{"compound": "Ba4PtO6 (10-11) surface", "space_group": "No. 167", "system": "top layer Ba, then O, from the bulk band edges", "method": "DFT-r2SCAN", "electron affinity [eV]": 1.17}
{"compound": "monoclinic MnV2O6 (010) surface", "system": "top layer MnV2O6, then MnV2O6, from the bulk band edges", "method": "DFT-HSE06", "electron affinity [eV]": 4.36}
{"compound": "ilmenite-type LiNbO3", "space_group": "R-3", "system": "(10-17) surface, ending in O over half a plane of Li, O and Nb2O2, from the bulk band edges", "method": "DFT-r2SCAN", "electron affinity [eV]": 3.23, "experimental value": "LiNbO3 (R3c): electron affinity = 1.5 eV"}
{"compound": "AgCrHfS4 (001) surface", "space_group": "No. 74", "system": "top layer Ag, then Cr2S4, from the bulk band edges", "method": "DFT-r2SCAN", "electron affinity [eV]": 4.64}
{"compound": "Na3VOS3 (010) surface", "space_group": "No. 36", "system": "top layer Na3S3, then VO, from the bulk band edges", "method": "DFT-r2SCAN", "electron affinity [eV]": 3.44}
{"compound": "Ba3Co(CN)3 (0001) surface", "space_group": "No. 176", "system": "top layer Ba3Co(CN)3, then Ba3Co(CN)3, from the bulk band edges", "method": "DFT-r2SCAN", "electron affinity [eV]": 1.41}
{"compound": "orthorhombic SnSe (100) surface", "space_group": "No. 62", "system": "top layer Sn, then Se, from the bulk band edges", "method": "r²SCAN+rVV10", "electron affinity [eV]": 3.76, "experimental value": "electron affinity = 4.03 eV (orthorhombic (GeS-type, Pnma), (100) face, photoemission plus optical absorption)"}
{"compound": "C2H6O6P2Pu (100) surface", "space_group": "No. 14", "system": "top layer H, then 2 H, from the bulk band edges", "method": "r²SCAN+rVV10", "electron affinity [eV]": 4.45}
{"compound": "CuScOSe (101) surface", "space_group": "No. 129", "system": "top layer Sc, then CuO, from the bulk band edges", "method": "DFT-HSE06", "electron affinity [eV]": 1.95}
{"compound": "chalcopyrite Ga0.5Al0.5As (110) surface", "space_group": "No. 122", "system": "top layer GaAlAs2, then GaAlAs2, from the bulk band edges", "method": "DFT-r2SCAN", "electron affinity [eV]": 3.58}
{"compound": "KGdPdO3 (20-1) surface", "space_group": "No. 12", "system": "top layer O, then K, from the bulk band edges", "method": "DFT-r2SCAN", "electron affinity [eV]": 3.50}
{"compound": "Mg2CdZnSe4 (110) surface", "space_group": "No. 121", "system": "top layer Se, then 2 Mg, from the bulk band edges", "method": "DFT-HSE06", "electron affinity [eV]": 3.72}
{"compound": "BaLaBi2S6 (011) surface", "space_group": "No. 14", "system": "top layer S, then S and Bi, from the bulk band edges", "method": "DFT-HSE06", "electron affinity [eV]": 3.42}
{"compound": "ordered Hg0.5Zn0.5Te (110) surface", "space_group": "No. 26", "system": "top layer HgZnTe2, then HgZnTe2, from the bulk band edges", "method": "DFT-HSE06", "electron affinity [eV]": 4.38}
{"compound": "MgHfO3", "space_group": "R-3", "system": "(01-12) surface, ending in 2 O over MgHf, from the bulk band edges", "method": "DFT-HSE06", "electron affinity [eV]": 0.38}
{"compound": "ordered Mg0.5Hg0.5S (10-10) surface", "space_group": "No. 156", "system": "top layer half a plane of MgS, then HgS, from the bulk band edges", "method": "DFT-HSE06", "electron affinity [eV]": 4.54}
{"compound": "BiHP4O12 (010) surface", "space_group": "No. 2", "system": "top layer H (out of HO), then O, O, P, O (out of HO) and PO, from the bulk band edges", "method": "DFT-r2SCAN", "electron affinity [eV]": 2.61}
{"compound": "Sr6GaN5", "space_group": "P63/mcm", "system": "(10-12) surface, ending in Sr over N, from the bulk band edges", "method": "DFT-HSE06", "electron affinity [eV]": 1.44}
{"compound": "K2InCl5·H2O (100) surface", "space_group": "No. 62", "system": "top layer 2 H, then O, Cl and 2 Cl, from the bulk band edges", "method": "DFT-HSE06", "electron affinity [eV]": 2.76}
{"compound": "BiHfSbO6 (10-10) surface", "space_group": "No. 163", "system": "top layer half a plane of Bi2O4, then HfSb, from the bulk band edges", "method": "DFT-HSE06", "electron affinity [eV]": 3.06}
{"compound": "ordered Mg0.2Cd0.8S (210) surface", "space_group": "No. 82", "system": "top layer MgCd4S5, then MgCd4S5, from the bulk band edges", "method": "r²SCAN+rVV10", "electron affinity [eV]": 4.39}
{"compound": "ordered In0.5Al0.5N (110) surface", "space_group": "No. 26", "system": "top layer InAlN2, then InAlN2, from the bulk band edges", "method": "DFT-r2SCAN", "electron affinity [eV]": 3.71}
{"compound": "Mg(NO3)2", "space_group": "Pa-3", "system": "(100) surface, ending in half a plane of Mg over O, from the bulk band edges", "method": "DFT-r2SCAN", "electron affinity [eV]": 3.97}
{"compound": "SrMn(SO4)2", "space_group": "R-3", "system": "(10-11) surface, ending in O over half a plane of Mn and O, from the bulk band edges", "method": "r²SCAN+U", "electron affinity [eV]": 2.02}
{"compound": "Ag3CuO2 (10-11) surface", "space_group": "No. 166", "system": "top layer half a plane of Ag, then O, from the bulk band edges", "method": "DFT-r2SCAN", "electron affinity [eV]": 5.25}
{"compound": "GdLuO3 (100) surface", "space_group": "No. 62", "system": "top layer 2 O, then GdO, from the bulk band edges", "method": "DFT-HSE06", "electron affinity [eV]": 0.42}
{"compound": "BaSc2(SeO3)4", "space_group": "P-1", "system": "(001) surface, ending in half a plane of BaSc over 2 O, from the bulk band edges", "method": "DFT-r2SCAN", "electron affinity [eV]": 1.33}
{"compound": "Rb8Fe2O7 (010) surface", "space_group": "No. 14", "system": "top layer Rb, then Rb, O, FeO2, Rb, Rb, O, Rb, Rb, FeO2, O, Rb, Rb, Rb, Rb, O, FeO2, Rb and Rb, from the bulk band edges", "method": "r²SCAN+U", "electron affinity [eV]": -0.20}
{"compound": "Ba4Ti3O10 (010) surface", "space_group": "No. 42", "system": "top layer BaO, then TiO2, from the bulk band edges", "method": "DFT-HSE06", "electron affinity [eV]": 0.08}
{"compound": "Nb2O2F3 (100) surface", "space_group": "No. 15", "system": "top layer half a plane of F, then F and Nb, from the bulk band edges", "method": "DFT-r2SCAN", "electron affinity [eV]": 5.31}
{"compound": "AlNb4Te4Se4 (111) surface", "space_group": "No. 216", "system": "top layer Nb, then 3 Se, from the bulk band edges", "method": "DFT-HSE06", "electron affinity [eV]": 3.59}
{"compound": "LiNbO3-type ZnSnO3 (11-20) surface", "system": "top layer O, then O and O, from the bulk band edges", "method": "DFT-HSE06", "electron affinity [eV]": 5.51}